Computed values

crystal  space group  theory  remark  directionally averaged lattice thermal conductivity κL at room temperature [W m⁻¹ K⁻¹]  c-axis κ_lat at room temperature [W m⁻¹ K⁻¹]  average lattice thermal conductivity of the isotopically pure crystal at room temperature [W m⁻¹ K⁻¹]  measured
ordered Cd0.5Zn0.5Te  R3m, No. 160  DFT (PBEsol)  doubtful  4.173  3.577  4.254  Cd0.5Zn0.5Te (alloy, F-43m): thermal conductivity 2.473 W/(m K) (295 K, photopyroelectric diffusivity and effusivity)